First-principles data

C6N6Se3 (P21/m) by vdW-DF3-opt1 -> theoretical smallest direct gap 0.655 eV
Mg3OSe2 (Immm) by LDA -> theoretical smallest direct gap 1.102 eV
Cl2HgNO3Rb (P63/mmc), cell parameters taken from CsHgNO3Cl2 by r2SCAN -> theoretical smallest direct gap 3.379 eV
AsBaO6Sb (P-31m) by mBJ -> theoretical smallest direct gap 4.579 eV
lithium aluminate (P63/mmc) by r2SCAN -> theoretical smallest direct gap 4.577 eV
AlAsSSi (P3m1), (0001) plane strained biaxially by +0.5% by HSE06+D3 -> theoretical smallest direct gap 2.763 eV, hole mass (harmonic mean over directions) 0.532 m_e, median energy of the optical transitions 5.846 eV, energy relative to the unstrained cell 0.562 meV/atom, mean in-plane stress, positive in tension 0.707 GPa
Al2PAs (Pmn21), +1.2% uniaxial strain along [010] by GW (G0W0 from HSE06) -> theoretical smallest direct gap 2.522 eV
Na5NpO6 (C2/m) by r2SCAN+D3(BJ)+SOC -> theoretical smallest direct gap 1.226 eV
CuI4In (C2/m), P = 2 GPa by HSE06 -> theoretical smallest direct gap 0.710 eV
Cl5La2Na2Sb (I4/mmm) by revPBE0 -> theoretical smallest direct gap 1.182 eV
Cd6SSeTe8Zn4 (P1), (001) plane strained biaxially by -1% by HSE06 -> theoretical smallest direct gap 1.642 eV
Cs2SrClI3 (Immm), on the lattice of Cs2CaClI3 by HSE06 -> theoretical smallest direct gap 5.042 eV
C3Ge6Si5 (Cm), +2% strain applied along the [001] axis by HSE06 (remark: doubtful) -> theoretical smallest direct gap 0.236 eV
kyanite (Al2O5Si) (P-1), (001) plane strained biaxially by +1% by HSE06 (remark: doubtful: a label or description may not fit the structure that was computed) -> theoretical smallest direct gap 7.675 eV [experiment: unstrained Al2O5Si (kyanite, P-1): band gap 9.4 eV (300 K, normal-incidence specular reflectance)]
Ga2N6Na3Sc3 (P-6) by r2SCAN -> theoretical smallest direct gap 0.434 eV
Cl3Si (R-3), P = 1 GPa by TASK -> theoretical smallest direct gap 6.548 eV
C4H3N3 (Pc), P = 3 GPa by RS-DDH -> theoretical smallest direct gap 6.775 eV
CdSe3Zn2 (P3m1) by r2SCAN -> theoretical smallest direct gap 1.213 eV
Ag4Ba2S5SeSn2Te2 (P1) by PBEsol -> theoretical smallest direct gap 0.387 eV
CuGaSTe (Cc) by GLLB-SC -> theoretical smallest direct gap 1.451 eV
Br8C6O4 (P-1), P = 3 GPa by r2SCAN+D3(BJ) -> theoretical smallest direct gap 1.985 eV
chalcopyrite cadmium tin arsenide, (001) plane strained biaxially by -1.5% by sX-LDA -> theoretical smallest direct gap 0.250 eV, energy relative to the unstrained cell 3.054 meV/atom, mean in-plane stress, positive in tension -1.171 GPa [experiment: unstrained CdSnAs2 (I-42d): band gap 0.22 eV (polycrystal, 98% dense, thermal activation of high-temperature resistivity)]
C6H9NO4S (P21/c), P = 2 GPa by GW (G0W0 from PBE) -> theoretical smallest direct gap 5.975 eV
potassium pentaselenide (C2/m), P = 1 GPa by PBE0 -> theoretical smallest direct gap 2.546 eV
Cd3Hg2Te6Zn (P3m1) by r2SCAN -> theoretical smallest direct gap 0.357 eV
Ba2CdF6 (I4/mmm) by HSE06 -> theoretical smallest direct gap 6.962 eV
Ga3InSe8Tl4 (P3m1), cell parameters taken from InGa3Al4Se8 by r2SCAN+D3(BJ) -> theoretical smallest direct gap 0.477 eV
CS14 (R-3m), P = 1.5 GPa by rVV10 -> theoretical smallest direct gap 2.430 eV
Br2Cs2F4Hf (C2/m), (001) plane strained biaxially by +2% by LDA -> theoretical smallest direct gap 4.698 eV
AsGa4In3P6 (R3m) by r2SCAN0 -> theoretical smallest direct gap 2.415 eV
GeSeSnTe (R3m), (10-10) plane strained biaxially by +2% by r2SCAN -> theoretical smallest direct gap 0.623 eV
Al6AsSb5 (Cm) by SCAN -> theoretical smallest direct gap 1.355 eV